crystal & symmetry & system & method & remark & result & experimental value \\
\hline
Ta3NbC4 & P2/c & - & r²SCAN & doubtful: it includes the strain energy of another functional's geometry & formation energy -0.72 eV/atom & - \\
SiIn & I-4m2 & - & GGA-PBE & - & volume 21.5 Å³/atom & - \\
Cd2InGaO5 & P6_3/mmc & +1.6% isotropic strain within the (10-10) plane & GGA-PBE & - & energy relative to the unstrained cell 3.390 meV/atom; mean in-plane stress, positive in tension 2.530 GPa & - \\
HfZrNb2O8 & Pm & - & GGA-PBE & - & density 7.138 g/cm³; mean distance to the nearest neighbour 2.083 Å; lattice constant a 5.402 Å; lattice constant b 3.321 Å; lattice constant c 7.899 Å; β of the conventional cell 106.7 ° & - \\
WSeTe & - & two-dimensional (2D) nanosheet & GGA-PBEsol & - & ionization energy 4.86 eV & - \\
Li3VS4 & P-43m & - & r²SCAN & - & shear modulus (Hill average) 6.69 GPa; Young's modulus (Hill average) 17.08 GPa; elastic constant C11 33.27 GPa; elastic constant C12 2.43 GPa; elastic constant C44 3.53 GPa & - \\
Hf3Zr2C4N & Cm & -3% isotropic strain within the (100) plane & PET-OMat-S (machine-learned potential) & - & volume 12.0 Å³/atom & - \\
CdZn2O3 & Cm & - & MACE-MPA-0 (machine-learned potential) & - & formation energy -1.41 eV/atom & - \\
KMgNiO6I & P312 & +2.4% isotropic strain within the (0001) plane & GGA-PBEsol & doubtful & hole mass (harmonic mean over directions) 8.177 m_e & - \\
HfZrTi2O8 & C222 & +3.6% uniaxial strain parallel to [001] & GGA-PBEsol & - & energy relative to the unstrained cell 6.992 meV/atom; uniaxial stress, positive in tension 5.106 GPa & - \\
GeSi11 & P3m1 & with the lattice vectors of PbSi11 & GFN1-xTB (tight binding) & - & computed band gap 0.54 eV & - \\
Mo4SSe7 & P3m1 & -1.5% biaxial strain in (0001), no Poisson relaxation & HSE06@PBE & - & computed band gap 1.03 eV & - \\
MgCd3ZnTe5 & Cm & +2% biaxial strain in the (001) plane, other dimensions held & GGA-PBEsol & - & hole mass (harmonic mean over directions) 0.198 m_e; energy relative to the unstrained cell 6.703 meV/atom; mean in-plane stress, positive in tension 1.705 GPa & - \\
Si5CGe4 & R3m & -1% uniaxial strain parallel to [0001] & GFN1-xTB (tight binding) & - & volume 20.5 Å³/atom & - \\
MoFe2Al & I4/mmm & -4.5% biaxial strain in (001), no Poisson relaxation & SevenNet-l3i5 (machine-learned potential) & doubtful & energy relative to the unstrained cell 80.48 meV/atom; mean in-plane stress, positive in tension -24.39 GPa & - \\
D024 HfPd3 & P63/mmc & - & GGA-PBEsol & - & volume 15.5 Å³/atom & volume 15.57 Å³/atom (diffraction) \\